First-principles data

- KCoGa4 in Pmma: r2SCAN+rVV10 formation energy -0.10 eV per atom
- SiB₆CP₆ in R3m: r2SCAN+rVV10 density 3.01 g/cm³, energy above competing phases 28 meV/atom, cohesive energy 5.56 eV/atom, states at Fermi level 0.02 per eV per atom
- VO(NO₃)₃(101̄) in P2₁/c: r2SCAN+rVV10 surface energy 0.14 J/m²
- LiAgSiS₃ in C222₁: DFT-r2SCAN bulk modulus 50 GPa
- chalcopyrite AgFeSe₂: DFT-HSE06 calculated least direct gap 1.81 eV, calculated band gap with spin-orbit coupling 1.67 eV; vs lab value: band gap 0.23 eV (chalcopyrite)
- InGa₂AlO₆ in C2/c: r2SCAN+rVV10 density-of-states mass of the electrons 0.29 mₑ, density-of-states mass of the holes 5.78 mₑ, electrons' least distance to the next band, among the states near their edge 3.37 eV, electron mass in the lightest direction 0.28 mₑ, electron mass in the heaviest direction 0.31 mₑ, distance from the electrons' edge to the other spin's 0.00 eV
- Pt₃GaGe₅(051) in Imm2: DFT-r2SCAN surface energy 0.79 J/m²
- Th₄AgHg in I422, neutral vacant Hg site (Va(Hg)): r2SCAN+rVV10 change of the net moment by a vacancy 0.00 μB
- SrCaF₄ in P4/mmm: DFT-r2SCAN shear modulus 38 GPa, Young's modulus 100 GPa
- CsScO2 in R-3m: DFT-r2SCAN bulk modulus 102 GPa
- MgCdZn₃O₅ in Pna2₁: DFT-HSE06 formation energy -1.66 eV per atom
- TiCo₂Ni in P4/mmm: DFT-r2SCAN shear modulus 99 GPa, Young's modulus 253 GPa
- KMnS₂ in P1̄: r2SCANh calculated band gap 1.89 eV
- Fe₃Co₄Al in R3̄m: DFT-r2SCAN mean energy of a set of vacancies 1.90 eV
- Li₅IrPd₄In₆(111) in F4̄3m: DFT-r2SCAN adsorption energy of whole CH4 in r2SCAN -0.23 eV
- Li₃InV₂O₈ in C2/m: DFT-r2SCAN magnetic moment 0.00 μB per atom
- sodium germanate in Cmc2₁: r2SCAN+rVV10 hole self-trapping energy 0.77 eV, depth of the self-trapped hole's level 1.93 eV
- Sc₂Ir₃Al₉(010) in Cmcm: DFT-r2SCAN work function 3.72 eV
- Na8Ta9N18 in C2/m, (11-1) surface: DFT-r2SCAN work function 4.10 eV
- lanthanum zinc titanate in P2₁/c: DFT-HSE06 calculated least direct gap 4.69 eV, calculated band gap with spin-orbit coupling 4.68 eV; vs lab value: band gap 3.9 eV (powder, diffuse reflectance)
- BaSr₄O₅ in R3m: DFT-r2SCAN shear modulus 48 GPa, Young's modulus 122 GPa
- Ba₇Sr₆Hg(O₂)₁₄ in P1: DD-r2SCANH with spin-orbit coupling calculated band gap 4.67 eV
- Hg₃W₈Se₁₆ in P3̄m1: r2SCAN+rVV10 formation energy -0.52 eV per atom
- Ca₄WO₇(111̄) in P2₁: DFT-r2SCAN surface energy 1.06 J/m²